Crystal, Space group, lab value, Functional, Bulk modulus [GPa]
TiNb₂C₃, "Immm, #71", -, DFT-r2SCAN, 297
MoIrSi, "Pnma, #62", -, DFT-r2SCAN, 275
Mg₂NbN₃, "Cmc2₁, #36", -, DFT-r2SCAN, 125
Zn₇Ni₈PdO₁₆, "R3̄m, #166", -, r2SCAN+U, 201
U₂RhGa₃, "P6₃/mmc, #194", -, DFT-r2SCAN, 112
hexagonal dysprosium manganite, "P6₃cm, #185", "DyMnO3 (orthorhombic perovskite, Pnma): bulk modulus = 170 GPa (300 K, synchrotron powder XRD in diamond anvil cell)", DFT-r2SCAN, 171
Ba₂Nb₅O₉, "P4/mmm, #123", -, r2SCAN+rVV10, 200
MgRh₂Ge, "Fm3̄m, #225", -, DFT-r2SCAN, 183
anti-Th3P4-type La₄Sb₃, -, -, r2SCAN+rVV10, 60
MgTiTeO6, P42nm, -, r2SCAN+U, 185
AgTa₂Te₄, "Pm, #6", -, DFT-r2SCAN, 54
Na2CrF4, P21/c, -, r2SCAN+U, 51